* RbKPtI6 (F-43m, no. 216): MACE-MPA-0 (machine-learned potential) longitudinal speed of sound in a polycrystal 1.792 km/s, transverse speed of sound in a polycrystal 0.961 km/s, elastic Debye temperature 91.80 K
* titanium orthosilicate (F-43m, no. 216), constrained to the ZrSiO4 lattice: MACE-MPA-0 (machine-learned potential) longitudinal speed of sound in a polycrystal 7.682 km/s, transverse speed of sound in a polycrystal 4.280 km/s, elastic Debye temperature 491.0 K
* cubic perovskite PbSnO3 (Pm-3m): DFT (PBE) longitudinal speed of sound in a polycrystal 5.338 km/s, transverse speed of sound in a polycrystal 3.003 km/s, elastic Debye temperature 412.2 K
* Mo3Ni (Pm-3m, no. 221), constrained to the Fe3Ni lattice: MACE-MPA-0 (machine-learned potential) longitudinal speed of sound in a polycrystal 8.002 km/s, transverse speed of sound in a polycrystal 3.416 km/s, elastic Debye temperature 508.0 K
* Y3GaP4 (Pm-3m, no. 221), constrained to the Y3InP4 lattice: PET-MAD-S 1.6 (machine-learned potential) longitudinal speed of sound in a polycrystal 5.631 km/s, transverse speed of sound in a polycrystal 3.224 km/s, elastic Debye temperature 376.4 K
* AsTe (Fm-3m, no. 225): MACE-MPA-0 (machine-learned potential) longitudinal speed of sound in a polycrystal 3.720 km/s, transverse speed of sound in a polycrystal 2.019 km/s, elastic Debye temperature 226.8 K
* In4CN3 (Pm-3m, no. 221), constrained to the Zr4CN3 lattice: PET-MAD-S 1.6 (machine-learned potential) longitudinal speed of sound in a polycrystal 6.311 km/s, transverse speed of sound in a polycrystal 3.465 km/s, elastic Debye temperature 497.3 K
* B1 lead monosulfide: MS2 longitudinal speed of sound in a polycrystal 3.666 km/s, transverse speed of sound in a polycrystal 2.053 km/s, elastic Debye temperature 229.2 K; vs experiment: longitudinal speed of sound 3460 m/s (NaCl type), transverse speed of sound 2.049 km/s (295 K, Voigt-Reuss-Hill average of measured elastic constants), Debye temperature 225 K (cubic NaCl, calorimetric, 3-D Debye fit to heat capacity, 50 K to room temperature)
* ordered HgSe0.25S0.75 (P-43m, no. 215): PBEsol+D3(BJ) (remark: doubtful) longitudinal speed of sound in a polycrystal 3.166 km/s, transverse speed of sound in a polycrystal 1.240 km/s, elastic Debye temperature 141.9 K
* mercury(II) telluride (F-43m, no. 216): r2SCAN meta-GGA longitudinal speed of sound in a polycrystal 2.761 km/s, transverse speed of sound in a polycrystal 1.343 km/s, elastic Debye temperature 136.6 K; vs experiment: longitudinal speed of sound 2.76 km/s (298 K), Debye temperature 148 K (zincblende, calorimetric, low-temperature limit)
* rock salt sodium fluoride: MACE-MPA-0+D3(BJ) (machine-learned potential) longitudinal speed of sound in a polycrystal 5.022 km/s, transverse speed of sound in a polycrystal 3.115 km/s, elastic Debye temperature 440.0 K; vs experiment: longitudinal speed of sound 5.66 km/s (cubic, single crystal, 298 K), transverse speed of sound 3.33 km/s (isotropic speed), Debye temperature 492 K (cubic, single crystal)
* Mn2Re2O7 (Fd-3m): PET-OMat-S (machine-learned potential) longitudinal speed of sound in a polycrystal 5.982 km/s, transverse speed of sound in a polycrystal 3.184 km/s, elastic Debye temperature 461.5 K
* inverse perovskite Ba3PbO (Pm-3m, no. 221): rSCAN (remark: doubtful) longitudinal speed of sound in a polycrystal 3.401 km/s, transverse speed of sound in a polycrystal 2.031 km/s, elastic Debye temperature 207.7 K
* NbNiSi (F-43m, no. 216): PET-OMat-S (machine-learned potential) longitudinal speed of sound in a polycrystal 6.291 km/s, transverse speed of sound in a polycrystal 2.976 km/s, elastic Debye temperature 402.3 K
* Nb3Cr2N5 (C2/m, no. 12): DFT (PBE) longitudinal speed of sound in a polycrystal 7.690 km/s, transverse speed of sound in a polycrystal 4.115 km/s, elastic Debye temperature 632.9 K
* potassium hexachlorotellurate(IV) (Fm-3m, no. 225): MACE-MPA-0 (machine-learned potential) longitudinal speed of sound in a polycrystal 2.349 km/s, transverse speed of sound in a polycrystal 1.190 km/s, elastic Debye temperature 125.9 K
* YSn3 (Pm-3m, no. 221): DFT-LDA longitudinal speed of sound in a polycrystal 3.647 km/s, transverse speed of sound in a polycrystal 1.736 km/s, elastic Debye temperature 200.5 K; vs experiment: Debye temperature 210 K (calorimetric)
* cadmium tin diarsenide (R-3m, no. 166): r2SCAN meta-GGA longitudinal speed of sound in a polycrystal 4.022 km/s, transverse speed of sound in a polycrystal 2.091 km/s, elastic Debye temperature 245.6 K; vs experiment: CdSnAs2 (I-42d): transverse speed of sound 2.06 km/s; CdSnAs2 (chalcopyrite, I-42d): Debye temperature 234 K (calorimetric, 0 K value, low-temperature specific heat)
* LaLu3S4 (Pm-3m, no. 221): DFT (PBE) longitudinal speed of sound in a polycrystal 4.325 km/s, transverse speed of sound in a polycrystal 2.212 km/s, elastic Debye temperature 266.6 K
* HfFe2 (Fd-3m, no. 227): PET-OMat-S (machine-learned potential) longitudinal speed of sound in a polycrystal 4.192 km/s, transverse speed of sound in a polycrystal 2.397 km/s, elastic Debye temperature 329.3 K
* SrTiO3 (Pm-3m), on the lattice of SrHfO3: MACE-MPA-0 (machine-learned potential) longitudinal speed of sound in a polycrystal 6.419 km/s, transverse speed of sound in a polycrystal 3.946 km/s, elastic Debye temperature 535.4 K; vs experiment: SrTiO3 (Pm-3m): Debye temperature 515 K (from heat capacity below 9 K, on a single crystal); SrTiO3 (perovskite, Pm-3m): longitudinal speed of sound 8.03 km/s (isotropic aggregate value); unstrained SrTiO3 (perovskite structure, Pm-3m): transverse speed of sound 4.78 km/s (polycrystal)
* V3In2N (P4_132, no. 213): PET-OMat-S (machine-learned potential) longitudinal speed of sound in a polycrystal 5.596 km/s, transverse speed of sound in a polycrystal 2.910 km/s, elastic Debye temperature 400.8 K
* Cs2MoNaF6 (Fm-3m, no. 225): MACE-MPA-0 (machine-learned potential) longitudinal speed of sound in a polycrystal 3.831 km/s, transverse speed of sound in a polycrystal 2.138 km/s, elastic Debye temperature 266.9 K
* Mg3GaAs (Pm-3m, no. 221): PET-MAD-S 1.6 (machine-learned potential) longitudinal speed of sound in a polycrystal 4.452 km/s, transverse speed of sound in a polycrystal 2.276 km/s, elastic Debye temperature 260.2 K
* RbRu2O6 (Fd-3m, no. 227): PET-OMat-S (machine-learned potential) longitudinal speed of sound in a polycrystal 6.644 km/s, transverse speed of sound in a polycrystal 3.906 km/s, elastic Debye temperature 527.8 K
* NiSn (Pm-3m, no. 221), constrained to the NiAl lattice: SevenNet-l3i5 (machine-learned potential) longitudinal speed of sound in a polycrystal 6.574 km/s, transverse speed of sound in a polycrystal 2.333 km/s, elastic Debye temperature 344.6 K
* K2SbNbO6 (Fm-3m): MACE-MPA-0 (machine-learned potential) longitudinal speed of sound in a polycrystal 7.724 km/s, transverse speed of sound in a polycrystal 4.698 km/s, elastic Debye temperature 655.4 K
* LiMgF3 (Pm-3m, no. 221): SevenNet-l3i5 (machine-learned potential) longitudinal speed of sound in a polycrystal 6.905 km/s, transverse speed of sound in a polycrystal 3.965 km/s, elastic Debye temperature 573.7 K
* Zr3TaC4 (Pm-3m): PET-OMat-S (machine-learned potential) longitudinal speed of sound in a polycrystal 7.490 km/s, transverse speed of sound in a polycrystal 4.540 km/s, elastic Debye temperature 643.4 K
* Pd3Hg (Pm-3m, no. 221): PET-OMAD-S (machine-learned potential) longitudinal speed of sound in a polycrystal 3.845 km/s, transverse speed of sound in a polycrystal 1.567 km/s, elastic Debye temperature 211.1 K
* Nb4CN3 (Pm-3m, no. 221): SevenNet-l3i5 (machine-learned potential) longitudinal speed of sound in a polycrystal 7.157 km/s, transverse speed of sound in a polycrystal 3.322 km/s, elastic Debye temperature 499.1 K
* spinel dicobalt titanate (Fd-3m, no. 227): PET-OMat-S (machine-learned potential) longitudinal speed of sound in a polycrystal 6.964 km/s, transverse speed of sound in a polycrystal 3.433 km/s, elastic Debye temperature 517.0 K; vs experiment: longitudinal speed of sound 6.97 km/s (spinel, polycrystal), transverse speed of sound 3.56 km/s (spinel, polycrystal)